{"formula": "monoclinic RbAuI₃", "sg": "#12", "case": "geometry from r2SCAN plus rVV10 nonlocal correlation", "xc": "r2SCAN0", "computed least direct gap [eV]": 1.56}
{"formula": "rocksalt LiBr", "sg": "#225", "case": "geometry optimized with r2SCAN", "xc": "QSGW with the vertex", "computed least direct gap [eV]": 7.89, "measured": "band gap = 7.6 eV (rock salt, mostly low-temperature values)"}
{"formula": "Mn3Al2Si3O12", "sg": "Ia-3d", "xc": "revPBE", "computed least direct gap [eV]": 2.63}
{"formula": "orthorhombic MgIn₂S₄", "sg": "#74", "xc": "vdW-DF-cx", "computed least direct gap [eV]": 1.00}
{"formula": "columbite CaNb₂O₆", "case": "geometry optimized with r2SCAN", "xc": "B3LYP", "computed least direct gap [eV]": 5.73}
{"formula": "cubic SiB₆", "xc": "PBE0", "computed least direct gap [eV]": 1.71, "measured": "SiB6 (Pnnm): band gap = 0.5 eV (approximate)"}
{"formula": "triclinic Fe₂B₂O₅", "sg": "#2", "xc": "r2SCAN+D3", "remark": "D3 may have made this false", "computed least direct gap [eV]": 0.74, "measured": "band gap = 3.6 eV (absorption edge from diffuse reflectance)"}
{"formula": "c-BN", "xc": "vdW-DF2", "computed least direct gap [eV]": 8.78, "measured": "BN (hexagonal (layered), P63/mmc): smallest direct gap = 6.42 eV (film, 300 K, photocurrent excitation spectroscopy)"}
{"formula": "orthorhombic Ba₃GeS₅", "sg": "#62", "xc": "r2SCANh", "computed least direct gap [eV]": 3.30, "measured": "band gap = 3.0 eV (orthorhombic, single crystal)"}
{"formula": "cubic Cd₄As₂I₃", "sg": "#205", "xc": "r2SCAN0", "computed least direct gap [eV]": 3.08}
{"formula": "defect chalcopyrite ZnGa₂Se₄", "case": "geometry optimized with r2SCAN", "xc": "an optimally tuned hybrid with spin-orbit coupling", "computed least direct gap [eV]": 2.80, "measured": "band gap = 2.2 eV (defect chalcopyrite, 298 K, approximate)"}
{"formula": "rhombohedral VCl₃", "sg": "#148", "xc": "MS2", "computed least direct gap [eV]": 1.19, "measured": "VCl3 (R-3): band gap = 2.08 eV (film, 1 layer, 4.3 K, scanning tunnelling spectroscopy)"}
{"formula": "rhombohedral Ni₃TeO₆", "sg": "#146", "xc": "HSEsol", "computed least direct gap [eV]": 3.59, "measured": "band gap = 2.6 eV (single crystal, optical transmittance)"}
{"formula": "orthorhombic TbScO₃", "sg": "#62", "xc": "HSE06", "remark": "4f levels left out", "computed least direct gap [eV]": 6.37, "measured": "TbScO3 (Pnma): band gap = 5.61 eV (film, ellipsometry)"}
{"formula": "Na6Si3OS8", "sg": "P21/c", "xc": "revPBE+D3", "computed least direct gap [eV]": 3.71}
{"formula": "alpha-BeBr₂", "xc": "r2SCANh", "computed least direct gap [eV]": 6.89}
{"formula": "tetragonal ordered In₀.₅Al₀.₅P", "sg": "#122", "xc": "PBE", "computed least direct gap [eV]": 1.68, "measured": "In0.5Al0.5P (alloy, F-43m): smallest direct gap = 2.69 eV (film, 5 K)"}
{"formula": "BeSO4", "sg": "I-4", "xc": "B3LYP", "computed least direct gap [eV]": 9.24}
{"formula": "SmNbO4", "sg": "C2/c", "xc": "r2SCAN+D3", "remark": "4f levels left out", "computed least direct gap [eV]": 4.31, "measured": "band gap = 4.95 eV (monoclinic fergusonite, powder, UV-vis diffuse reflectance)"}
{"formula": "rhombohedral NaInO₂", "sg": "#166", "xc": "B3LYP", "computed least direct gap [eV]": 3.84, "measured": "optical gap = 3.85 eV (from a Tauc plot, at an unstated temperature, by diffuse reflectance, on a powder)"}
{"formula": "MgGa2S4", "sg": "C2/c", "xc": "B3LYP", "computed least direct gap [eV]": 3.30}
{"formula": "cubic GaN", "xc": "optB88-vdW", "computed least direct gap [eV]": 1.59, "measured": "band gap = 3.3 eV (zincblende, 0 K)"}
{"formula": "CuInTe2", "sg": "I-42d", "case": "on the r2SCAN+rVV10 structure", "xc": "mBJ", "computed least direct gap [eV]": 0.75, "measured": "band gap = 0.93 eV (polycrystal, 295 K, diffuse reflectance)"}
{"formula": "cubic Cs₂SnBr₆", "case": "geometry from r2SCAN plus rVV10 nonlocal correlation", "xc": "G₀W₀@PBE", "computed least direct gap [eV]": 3.31}
{"formula": "orthorhombic BaZnOS", "sg": "#63", "case": "geometry optimized with r2SCAN", "xc": "r2SCANh", "computed least direct gap [eV]": 3.69}
{"formula": "tetragonal Ca₂MgSi₂O₇", "sg": "#113", "xc": "HSEsol", "computed least direct gap [eV]": 6.73}
{"formula": "alpha-TeO₂", "sg": "#92", "case": "geometry optimized with r2SCAN", "xc": "HSE06 with spin-orbit coupling", "computed least direct gap [eV]": 4.11, "measured": "smallest direct gap = 3.79 eV (alpha-TeO2 (paratellurite), powder, diffuse reflectance spectroscopy)"}
{"formula": "trigonal CsTa₃O₆(SeO₃)₂", "sg": "#164", "xc": "HSE06", "computed least direct gap [eV]": 4.17}
{"formula": "spinel Co₃S₄", "xc": "PBE0", "computed least direct gap [eV]": 2.99}
{"formula": "BaSn2S5", "sg": "Pccn", "xc": "HSE06", "computed least direct gap [eV]": 2.68}
{"formula": "K3SmAs2S8", "sg": "C2/c", "case": "on the r2SCAN+rVV10 structure", "xc": "HSE06", "remark": "4f levels left out", "computed least direct gap [eV]": 2.90, "measured": "band gap = 2.2 eV (UV/vis/NIR spectroscopy)"}
{"formula": "trigonal Cs₂HfF₆", "sg": "#164", "xc": "revPBE+D3", "computed least direct gap [eV]": 7.38}